First-principles data

| formula | space group | case | theory | remark | atomic volume [Å^3/atom] | measured |
|---|---|---|---|---|---|---|
| Ba<sub>3</sub>O<sub>2</sub>Se | P-3m1 | - | r2SCAN | - | 26 | - |
| TbAs | Fm-3m | - | r2SCAN | doubtful: the cell isn't fully relaxed | 25 | volume 24.69 Å³/atom (diffraction) |
| silicon dioxide | Fd-3m | - | MACE-MPA-0 (machine-learned potential) | - | 17 | volume 15.04 Å³/atom (diffraction) |
| Li<sub>5</sub>Cl<sub>4</sub>Br | I4/mmm | pressure: 12 GPa | r²SCAN+rVV10 | - | 14 | - |
| NbMnB<sub>4</sub> | Pmmm | -1.5% strain applied along the [010] axis | PBEsol | - | 8 | - |
| Hg<sub>2</sub>SSe | P6<sub>3</sub>mc | - | PBE | - | 29 | - |
| SbVSe<sub>4</sub> | P-6m2 | - | PBE+D3(BJ) | - | 22 | - |
| ZrSiC2 | P3m1 | - | PET-MAD-S 1.6 (machine-learned potential) | - | 13 | - |
| Si2GeSn | Pmma | -0.8% uniaxial strain along [100] | SevenNet-0 (machine-learned potential) | - | 24 | - |
| Zr<sub>2</sub>Mo<sub>2</sub>InTe<sub>8</sub> | Imm2 | ε<sub>biax</sub> = +0.5% in the (001) plane | PBE | - | 29 | - |
| hcp Re | P63/mmc | - | PW91 | - | 15 | volume 14.71 Å³/atom (diffraction) |
| SiGe | R-3m | ε<sub>biax</sub> = +1% in the (0001) plane | PET-MAD-S 1.6 (machine-learned potential) | - | 22 | - |